[r2SCAN] GaAl2As3 in Immm: bulk modulus = 86 GPa
[rVV10] BiSbSTeSe in Cm, +2% biaxial strain in the (100) plane, other dimensions held: lowest optical phonon at the zone centre (negative if imaginary) = -41.11 cm⁻¹
[HSE06] rhombohedral CdHg₆Te₇ in R3m: formation energy = -0.33 eV/atom
[PBEsol] tetragonal Fe₂Co in I4/mmm: density of states within about 0.2 eV of the Fermi level = 0.563 states/eV per atom, mean Fermi velocity = 4.365 10⁵ m/s, spin polarisation near the Fermi level = -44.40 %, largest spin moment on one atom = 2.624 μB
[PBEsol] monoclinic InB₃As₄ in Cm: formation energy = 0.19 eV/atom
[r2SCAN] tetragonal ordered BaS₀.₅Se₀.₅ in P4/mmm (remark: without LO-TO splitting): highest zone-center phonon = 149 cm-1
[r2SCAN] tetragonal CsRbLi₂Te₂ in P4mm: static dielectric constant = 8.3
[r2SCAN+D4+SOC] tetragonal Mg₂HgZn₂Se₅ in I4̄m2, at 1.5 GPa: calculated smallest direct gap = 1.436 eV
[HSE06] rhombohedral AgRhS₂ in R3̄m: formation energy = -0.56 eV/atom
[LDA] Hf4PtPd in P4/mmm: volume = 18.3 Å³/atom
[r2SCAN+SOC] Na2MgSnBr6 in R3: volume = 29.8 Å³/atom
[LDA] cubic TiFe₂Sn in Fm3̄m, on the lattice of TiRu2Sn: density of states within about 0.2 eV of the Fermi level = 0.382 states/eV per atom, mean Fermi velocity = 1.458 10⁵ m/s, largest spin moment on one atom = 0.001 μB
[AM05] tetragonal AgNi₂Sn in P4/mmm: formation energy = 0.00 eV/atom
[r2SCAN] YVO4 in I41/amd: bulk modulus = 141 GPa [expt.: bulk modulus = 138 GPa]
[MACE-MPA-0 (machine-learned potential)] spinel Si₃N₄, +1% biaxial strain in the (111) plane: lowest optical phonon at the zone centre (negative if imaginary) = 299.5 cm⁻¹
[LAK] fcc Ag: density of states within about 0.2 eV of the Fermi level = 0.275 states/eV per atom, mean Fermi velocity = 14.41 10⁵ m/s, Drude plasma energy (mean over directions) = 8.984 eV, resistivity times mean free path, ρλ (mean over directions) = 9.026 10⁻¹⁶ Ω m² [expt.: plasma energy = 8.9 eV (Drude fit to optical data)]
[LDA] Mg2TiCd in P4/mmm (remark: not the ground state; doubtful): volume = 18.8 Å³/atom
[HSE06+D3(BJ)] trigonal SnPtS₂Se₂ in P3m1: calculated band gap = 1.00 eV
[M06-2X] trigonal GaAl₅P₆ in P3m1: calculated smallest direct gap = 5.296 eV
[PBEsol] cubic Rb₂AuI in Fm3̄m (remark: doubtful): electron effective mass = 0.47 m_e
[PET-OMAD-S (machine-learned potential)] monoclinic ZnSnSbP in Cc: shear modulus (Hill average) = 27.22 GPa, Young's modulus (Hill average) = 70.26 GPa, highest zone-centre vibration of the computed cell = 328.4 cm⁻¹, energy of mixing from ZnSnP2 and ZnSnSb2 in the I-42d structure = 20.92 meV/atom, Poisson's ratio (Hill average) = 0.290, longitudinal speed of sound in a polycrystal = 4.152 km/s
[PBEsol] tetragonal CdGa₂O₄ in P4̄2m (remark: doubtful: two programs disagree under PBEsol): birefringence (extraordinary less ordinary index) = -0.031
[DSH] tetragonal Cs₂SeI₄ in I4/mmm: calculated band gap = 3.67 eV
[PBEsol] triclinic CuHg₂GaSe₂S₂ in P1: shear modulus (Hill average) = 22.32 GPa, Young's modulus (Hill average) = 60.11 GPa, highest zone-centre vibration of the computed cell = 328.3 cm⁻¹, energy of mixing from CuHg2GaSe4 and CuHg2GaS4 in the I-4 structure = 2.156 meV/atom, Poisson's ratio (Hill average) = 0.347, longitudinal speed of sound in a polycrystal = 3.741 km/s
[r2SCAN] hexagonal Zr₄N₂SbS in P6̄m2: calculated band gap = 0.00 eV
[PBEsol] orthorhombic WVGeSi₃ in Amm2: density of states within about 0.2 eV of the Fermi level = 0.337 states/eV per atom, shear modulus (Hill average) = 160.1 GPa, Young's modulus (Hill average) = 378.5 GPa, Drude plasma energy (mean over directions) = 3.706 eV, resistivity times mean free path, ρλ (mean over directions) = 16.94 10⁻¹⁶ Ω m², Poisson's ratio (Hill average) = 0.182
[PET-OMat-S+D3(BJ) (machine-learned potential)] berndtite (SnS₂) in P3̄m1, -0.8% uniaxial strain along [11-20]: energy relative to the unstrained cell = 0.560 meV/atom, uniaxial stress, positive in tension = -1.011 GPa
[LDA] monoclinic HfW₂O₈ in C2/m (remark: doubtful: it includes the strain energy of another functional's geometry): formation energy = -2.74 eV/atom
[r2SCAN] hexagonal Ni₂Ge in P6₃/mmc, +1% biaxial strain in the (11-20) plane, other dimensions held (remark: without LO-TO splitting): highest zone-center phonon = 289 cm-1
[r2SCAN] tetragonal Ti₃Mn₂Pd in P4/mmm, on the lattice of Hf3Mn2Pd: mean distance to the nearest neighbour = 2.704 Å, mean distance from the Ti site to its first shell of neighbours = 2.919 Å
[PET-MAD-S 1.6 (machine-learned potential)] monoclinic Ge₆S₃Se₂Te in C2/m: bulk modulus = 37 GPa
[HSE06] Cs2VI3F in Immm, +1% uniaxial strain along [010] (remark: without LO-TO splitting): highest zone-center phonon = 245 cm-1